Computed values

tetragonal Ag2K2PdTe3 in P4/nmm by r²SCAN+rVV10 -> magnetic moment 0.00 μ_B/atom
orthorhombic La3O6V in Cmc21 by HSE06 (remark: the magnetic order is undecided) -> magnetic moment 0.20 μ_B/atom
hexagonal Co2Th in P6/mmm by r²SCAN+rVV10 -> ΔHf -0.06 eV per atom
GeSi7 in I-42m by r2SCAN -> atomic volume 20.4 Å³ per atom
hexagonal CeNiZn in P-62m by r2SCAN -> bulk modulus B0 87 GPa
tetragonal NiPt2Rh3(103) slab in P4/mmm by r2SCAN -> work function Φ 5.18 eV
trigonal CuGa3Ni(11-20) slab in P3m1, slab: large by RPBE (remark: relaxed again to a volume 8% larger than its try's) -> H adsorption energy (RPBE) 0.09 eV, S adsorption energy (RPBE) -0.86 eV, DFT-RPBE ΔΔE_ads(H − S) 0.95 eV
monoclinic As2Co2Ga9LiNi6(110) slab in P2/m, ISPIN = 1 by PBEsol -> specific surface energy 1.29 J/m^2
TaRe2Rh3 in P2/c by r2SCAN -> root-mean-square band velocity at EF 4.52 10⁵ m/s
monoclinic CaMnO5Si in C2/c by HSE06 -> calculated Eg 3.26 eV
half-Heusler GeIrNb by r2SCAN -> atomic volume 17.9 Å³ per atom [observed: GeIrNb (Pnma): volume 15.52 Å³/atom (diffraction)]
orthorhombic O6TiW2(310) slab in Pbcn by r2SCAN -> specific surface energy 1.27 J/m^2
HgCd2ZnO4 in I-4 by r2SCAN -> bulk modulus B0 114 GPa
orthorhombic AlIn2P3 in Cmc21 by r2SCAN -> ρ 4.07 g/cm^3, energy above the lowest-energy combination of other phases 4 meV per atom, cohesion energy 3.59 eV per atom
monoclinic O33V13 in Cm by r²SCAN+U -> ΔHf -2.21 eV per atom
Si39C41 in P-42m by r2SCAN -> ΔHf -0.25 eV per atom